Calculated properties

* isokite (CaFMgO4P), neutral Ca-on-Mg antisite, supercell of 32 atoms: hybrid DFT (HSE06) computed widest gap near the Fermi level 7.801 eV, computed gap between filled and empty levels 7.801 eV
* N3WY (Pmc21), neutral N vacancy (site 1 of 3), supercell of 30 atoms: DFT (PBEsol) computed widest gap near the Fermi level 0.915 eV, computed gap between filled and empty levels 0.000 eV
* Ba3SrFe2O9 (P-3m1), neutral O vacancy (6-fold site), 45-atom cell: PBE0 (remark: not the ground state) computed widest gap near the Fermi level 2.103 eV, computed gap between filled and empty levels 2.103 eV, net spin moment of the cell 20 μB, largest spin moment on one atom 3.186 μB
* ordered In0.25Ga0.5Al0.25Sb (P-42m), neutral Al self-interstitial, supercell of 32 atoms: hybrid DFT (HSE06) computed widest gap near the Fermi level 0.615 eV, computed gap between filled and empty levels 0.000 eV
* silicon carbide, P-on-Si substitution in a sheet, 4.17% P-doped: hybrid DFT (HSE06) computed widest gap near the Fermi level 2.166 eV, computed gap between filled and empty levels 0.935 eV, net spin moment of the cell 1 μB, largest spin moment on one atom 0.158 μB
* cubic hafnium(IV) nitride, Bi-on-Hf substitution, 1-in-12 replacement: MS0 computed widest gap near the Fermi level 0.370 eV, computed gap between filled and empty levels 0.000 eV; vs experiment: undoped Hf3N4 (cubic Th3P4 type, I-43d): band gap = 1.8 eV (nearly direct; spectroscopy combined with theory, soft X-ray spectroscopy)
* La4N2O3 (C2/m): DFT (r2SCAN) computed widest gap near the Fermi level 1.933 eV, computed gap between filled and empty levels 1.933 eV
* Cs6OTe2 (P-3): hybrid DFT (HSE06) computed widest gap near the Fermi level 2.644 eV, computed gap between filled and empty levels 2.644 eV
* ordered ZnS0.5Se0.5 (P1): hybrid DFT (HSE06) computed widest gap near the Fermi level 2.635 eV, computed gap between filled and empty levels 2.635 eV
* epsilon-molybdic oxide: r²SCAN50 computed widest gap near the Fermi level 6.375 eV, computed gap between filled and empty levels 6.375 eV; vs experiment: MoO3 (orthorhombic alpha-MoO3, Pnma): band gap = 3.2 eV
* ordered Rb0.5K1.5AuP (Pm): hybrid DFT (HSE06) computed widest gap near the Fermi level 1.481 eV, computed gap between filled and empty levels 1.481 eV
* In7Te10 (R32): sX-LDA computed widest gap near the Fermi level 1.304 eV, computed gap between filled and empty levels 1.304 eV
* CaSe4Y2 (Imma): DD-r²SCANH computed widest gap near the Fermi level 2.461 eV, computed gap between filled and empty levels 2.461 eV
* ordered Hg0.25Zn0.75S (Pm), neutral S-on-Hg antisite (site 2 of 2), supercell of 32 atoms: TASK computed widest gap near the Fermi level 0.869 eV, computed gap between filled and empty levels 0.869 eV
* ordered Ga0.75Al0.25P0.5Sb0.5 (Pmm2), Hg-on-Ga substitution (site 2 of 3), 8.33% Hg-doped: DFT (r2SCAN) computed widest gap near the Fermi level 0.309 eV, computed gap between filled and empty levels 0.000 eV
* FeO8SbSr4 (Cmmm), As-on-O substitution (next to 1 Fe), 1-in-16 replacement: B3PW91 (remark: not the ground state) computed widest gap near the Fermi level 1.727 eV, computed gap between filled and empty levels 1.727 eV, net spin moment of the cell 9 μB, largest spin moment on one atom 4.126 μB
* Br6In2KSc (R3), neutral In vacancy (site 1 of 2), supercell of 30 atoms: DFT (r2SCAN) computed widest gap near the Fermi level 2.365 eV, computed gap between filled and empty levels 0.000 eV
* Ag2ZnI4 (Pmn21), Fe substituting for Zn, 1 in 4: r²SCANh computed widest gap near the Fermi level 2.385 eV, computed gap between filled and empty levels 2.385 eV, net spin moment of the cell 4 μB, largest spin moment on one atom 3.536 μB
* Br7Mn2Rb3 (I4/mmm): r²SCAN+rVV10 (remark: not the ground state) computed widest gap near the Fermi level 2.033 eV, computed gap between filled and empty levels 2.033 eV
* Sc3AlO6 (C2/m), Ti substituting for Sc (5-fold site), 1 in 12: DFT (r2SCAN) (remark: doubtful) computed widest gap near the Fermi level 2.438 eV
* hexagonal gallium(II) telluride (P63/mmc), Ag-on-Ga substitution, 1-in-16 replacement: HSE06+D3(BJ) computed widest gap near the Fermi level 0.292 eV, computed gap between filled and empty levels 0.292 eV; vs experiment: GaTe (P63/mmc): smallest direct gap = 1.45 eV (film, optical transmission)
* GeS2 (I-42d), Ga substituting for Ge, 1 in 16: PBEsol+D3(BJ) (remark: doubtful: the moment doesn't fit the electron count, so bands are partly filled on this k-mesh) computed widest gap near the Fermi level 2.490 eV, computed gap between filled and empty levels 0.000 eV; vs experiment: undoped GeS2 (amorphous): optical gap = 3.2 eV (298 K, approximate)
* CrFLi2O2 (P-3m1), Hg-on-Li substitution, 1-in-8 replacement: DFT (PBEsol) (remark: not the ground state) computed widest gap near the Fermi level 0.827 eV, computed gap between filled and empty levels 0.000 eV
* Zn3AsBr2I (Pm), neutral Zn vacancy (next to 1 As, 1 Br and 2 I), 28-atom cell: hybrid DFT (HSE06) computed widest gap near the Fermi level 1.909 eV, computed gap between filled and empty levels 1.909 eV